DFT results

Formula  Space group  Case  Method  Average volume per atom [Å3/atom]  lab value
Tl2HfBr5I  I4mm  -  rev-vdW-DF2  33.4  -
InGa6As7  R3m  -  PBEsol  23.5  -
ZrSi4C5  R3m  -  PBEsol  11.4  -
Sn2CdBi2  I4/mmm  -  r2SCAN  30.2  -
ordered GaSe0.625S0.375  P3m1  -  HSE06+D3  24.0  -
TaW7  Cmmm  -  GAM  16.1  -
Cd2Y3  P4/mmm  at 6 GPa  PBEsol  24.1  -
ZrGeO4  I41/a  -  SevenNet-l3i5 (machine-learned potential)  10.8  volume = 10.41 Å³/atom (diffraction)